formula  space group  system  theory  remark  result  observed
Au7Cu3  C2  +1.5% biaxial strain in the (100) plane  EAM (force field)  -  mean atomic volume 15.0 A^3/atom  -
cuprostibite (dicopper antimonide)  -  -  vdW-DF-cx  -  electronic DOS in a window of about ±0.2 eV centered on the Fermi energy 0.286 states/eV per atom  -
YSeH  P-6m2  +1% (0001) biaxial strain  PBE  -  mean atomic volume 17.0 A^3/atom  -
InGaSeTe  R3m  +2.4% biaxial strain in the (0001) plane  PET-OMat-S+D3(BJ) (machine-learned potential)  -  wavenumber of the lowest-lying optical phonon at the Brillouin zone centre (negative if imaginary) 39.26 cm^-1  -
Sn2PbSi5  Cmm2  -  LDA  doubtful: it includes the strain energy of another functional's geometry  formation energy 0.22 eV/atom  -
FePtNi6  P4/mmm  +3% (001) biaxial strain  PBEsol  doubtful  magnetization M 0.84 μB/atom  -
KTaO3  Pm-3m  -  PBEsol  -  lattice constant a 3.985 angstrom; density 7.032 g/cm^3; average nearest-neighbor distance 2.158 angstrom; minimum first-shell coordination distance d_min of K 2.818 angstrom; distance from K to its farthest first-shell neighbor 2.818 angstrom  a = 3.989 Å (cubic perovskite), density = 7.015 g/cm³ (cubic, single crystal)
Ni2Cu3Al2  R3m  -2% (0001) biaxial strain  PET-OMat-S (machine-learned potential)  -  mean atomic volume 12.0 A^3/atom  -
ordered Cd0.5Zn0.5O  P4/mmm  -  r2SCAN+rVV10  -  formation energy -1.20 eV/atom  -
lithium strontium orthosilicate  P3121  -  PET-OMat-S+D3(BJ) (machine-learned potential)  -  mean atomic volume 11.3 A^3/atom  -
Al2ScInN4  P2/m  -  r²SCAN  -  lattice constant a 5.258 angstrom; length of lattice vector b 3.062 angstrom; lattice constant c 5.333 angstrom; density 5.524 g/cm^3; average nearest-neighbor distance 2.112 angstrom; lattice angle β of the conventional cell 109.2 °  -
boron nitride  P-6m2  -  LDA  without LO-TO splitting  highest Γ-point phonon frequency 1423 cm^-1  BN (hexagonal, P63/mmc): highest zone-centre phonon = 1370 cm⁻¹ (Lorentz oscillator parameters from literature infrared data)
MnFe5Ni6  P4/mmm  -  MACE-MPA-0 (machine-learned potential)  -  elastic stiffness coefficient c44 117.0 GPa  -
Ag2TaNbO6  R-3  -  PBEsol  -  lattice constant a 5.469 angstrom; lattice constant c 13.82 angstrom; density 8.145 g/cm^3; average nearest-neighbor distance 2.063 angstrom; minimum first-shell coordination distance d_min of Ag 2.353 angstrom; distance from Ag to its farthest first-shell neighbor 2.353 angstrom  -
ordered Zr0.5Ti0.5Si2  Amm2  +0.5% (001) biaxial strain  PBE  -  mean atomic volume 15.7 A^3/atom  -
CrNbC2  P-6m2  -  PET-OMat-S (machine-learned potential)  without LO-TO splitting  highest Γ-point phonon frequency 695 cm^-1  -
Sb2Se2Te  R-3m  uniaxial strain ∥ [1-100]: -1.5%  r2SCAN+D3(BJ)  -  calculated minimum direct energy gap 0.294 eV  -
ZrAl3-type Pd3In  I4/mmm  -  r²SCAN  doubtful  electronic DOS in a window of about ±0.2 eV centered on the Fermi energy 0.271 states/eV per atom  -
GaAlCO  P3m1  at 15 GPa  PBEsol  doubtful: the average over energy may be far from the value at the Fermi level itself, and can even change the other way  electronic DOS in a window of about ±0.2 eV centered on the Fermi energy 0.108 states/eV per atom  -
matlockite PbFCl  -  -1.5% (001) biaxial strain  PBE  without LO-TO splitting  highest Γ-point phonon frequency 281 cm^-1  -
ordered Ge0.25Si0.75  P2/m  -2.4% (100) biaxial strain  SevenNet-0 (machine-learned potential)  without LO-TO splitting  highest Γ-point phonon frequency 409 cm^-1  Ge0.25Si0.75 (diamond-type random alloy, Fd-3m): highest zone-centre phonon = 502 cm⁻¹ (film, 300 K, Raman scattering)
WMo2S6  -  free-standing 2D crystal  RPBE+SOC  -  electron effective mass m* 0.41 m₀  -
Zn4SiS6  Cc  on the lattice of Cd4SiS6  HSE06@PBE  -  calculated minimum direct energy gap 2.607 eV  -
Mn6RuPtN2  P4/mmm  +1% (110) biaxial strain  PBE  doubtful  lattice constant a 3.884 angstrom; lattice constant c 7.832 angstrom; density 9.188 g/cm^3; average nearest-neighbor distance 2.097 angstrom; minimum first-shell coordination distance d_min of N 1.948 angstrom; distance from N to its farthest first-shell neighbor 1.967 angstrom  -